DFT results

Crystal & Space group & Case & experimental value & Theory & Remark & Result \\
\hline
BaSiP2O8 & C2/m & -1.6% biaxial strain in the (001) plane & - & GGA-PBEsol & - & energy relative to the unstrained cell 5.810 meV/atom; mean in-plane stress, positive in tension -4.361 GPa \\
HfTiMo$_{2}$Si$_{4}$ & Pmm2 & at a pressure of 3 GPa & - & r²SCAN & - & density of states within about 0.2 eV of the Fermi level 0.410 states/eV per atom \\
Rb3Nb2S11 & C2/c & - & - & PET-OMAD-S (machine-learned potential) & - & energy of formation -0.9 eV/atom \\
Hf$_{5}$As$_{4}$ & I4/m & - & - & HSE12s & - & calculated band gap 0.0 eV \\
CaAg$_{2}$S$_{2}$ & P-3m1 & at a pressure of 20 GPa & - & r2SCAN+rVV10 & - & mean electron mass 0.24 m_e \\
TiSiO$_{4}$ & F-43m & - & - & rigid-ion Morse (force field) & without LO-TO splitting & top optical phonon 1057 cm-1 \\
antiperovskite Ba$_{3}$SnO & - & +3% strain applied along the [001] axis & unstrained Ba3SnO (Pm-3m): volume 32.34 Å³/atom (diffraction) & r²SCAN & - & volume 33 Å³/atom \\
MnTiF$_{6}$ & R-3 & - & - & MACE-MPA-0 (machine-learned potential) & - & bulk modulus 32 GPa \\